First-principles data

## Ti3GeO8 (I-42m)
HSE06 results
calculated least direct gap: 4.39 eV
density: 5.01 g/cm³
energy above competing phases: 142 meV/atom

## nitratine (NaNO3) (R-3c, #167)
HSE06 results
calculated least direct gap: 5.49 eV
density: 2.22 g/cm³
energy above competing phases: -243 meV/atom
measured: density = 2.26 g/cm³ (293 to 298 K)

## Cu2ZnGeTeS3 (P1, #1)
HSE06 results
calculated least direct gap: 1.49 eV
calculated band gap with spin-orbit coupling: 1.43 eV

## Mn3TeO6 (R-3)
r2SCANh results
calculated least direct gap: 2.27 eV
calculated band gap with spin-orbit coupling: 2.28 eV
density: 5.38 g/cm³
energy above competing phases: 43 meV/atom
measured: band gap = 2.6 eV (powder, UV-vis diffuse reflectance), density = 5.19 g/cm³ (Mg3TeO6 type, pycnometry)

## Mn(SeO3)2 (P21/c, #14)
HSE06 results
calculated least direct gap: 3.50 eV

## BiCrO4 (I41/amd, #141)
HSE06 results
calculated least direct gap: 1.65 eV

## GeNb2O6 (C2/c)
HSE06 results
calculated least direct gap: 2.95 eV
calculated band gap with spin-orbit coupling: 2.88 eV
density: 5.18 g/cm³
energy above competing phases: 38 meV/atom

## Al2CS (I-42d, #122)
HSE06 results
calculated least direct gap: 2.51 eV